{"compound": "KFeF4", "space_group": "R3m", "method": "r2SCAN", "volume [Å³/atom]": 14, "measured": "KFeF4 (Pmn21): volume 15.11 Å³/atom (diffraction)"}
{"compound": "MnCoP", "space_group": "F-43m", "method": "r2SCAN", "largest atomic moment [μB]": 3.22, "magnetisation [T]": 0.91, "size of the spin polarisation at Fermi level [%]": 100, "lead of parallel spins over the best other order [meV per magnetic atom]": 126, "measured": "MnCoP (Pnma): saturation moment per atom 1 μB (approximate)"}
{"compound": "Rb3NaMo2O8", "space_group": "P-3m1", "method": "HSE06", "formation energy [eV/atom]": -2.1}
{"compound": "Li2Mn3Te4", "space_group": "C2/m", "method": "r2SCAN+rVV10", "largest atomic moment [μB]": 4.27, "magnetisation [T]": 0.00, "lead of parallel spins over the best other order [meV per magnetic atom]": -187}
{"compound": "La2ScTiO6", "space_group": "P2_1/c", "method": "r2SCAN", "largest atomic moment [μB]": 0.60, "magnetisation [T]": 0.09, "lead of parallel spins over the best other order [meV per magnetic atom]": 1}
{"compound": "YCu5O8Cl", "space_group": "Immm", "method": "r2SCAN", "net magnetic moment [μB/atom]": 0.0}
{"compound": "BaFe3O6", "space_group": "Cmcm", "method": "r2SCAN+rVV10", "volume [Å³/atom]": 14}
{"compound": "CeMn2Si2", "space_group": "I4/mmm", "method": "r2SCAN", "volume [Å³/atom]": 18}
{"compound": "Sb2C6AsF9", "space_group": "P1", "method": "r2SCAN+rVV10", "net magnetic moment [μB/atom]": 0.0}
{"compound": "Ba2Mn3As4", "space_group": "Amm2", "system": "transition: Néel", "method": "r2SCAN fit to orders, Monte Carlo", "Néel temperature by the fit to orders [K]": 408}
{"compound": "Fe2Co3RhSi2", "space_group": "P-4m2", "method": "r2SCAN+rVV10", "calculated band gap [eV]": 0.0}
{"compound": "Cr(OH)F2·H2O", "space_group": "P2_1", "method": "r2SCAN+U+rVV10", "calculated least direct gap [eV]": 3.15}
{"compound": "KHSO4", "space_group": "P2_1", "method": "r2SCAN", "volume [Å³/atom]": 14, "measured": "KHSO4 (Pbca): volume 13.96 Å³/atom (294 K, diffraction)"}
{"compound": "Sc3GaC", "space_group": "Pm-3m", "method": "r2SCAN", "net magnetic moment [μB/atom]": 0.0}
{"compound": "CsAu", "space_group": "Pm-3m", "system": "start: r²SCAN", "method": "GW (G0W0@r2SCAN)", "calculated band gap [eV]": 2.3, "measured": "optical gap 2.5 eV (strong excitonic absorption threshold, weaker absorption at lower energies, optical absorption)"}
{"compound": "Na5GaS4", "space_group": "P-42_1c", "method": "r2SCAN", "net magnetic moment [μB/atom]": 0.0}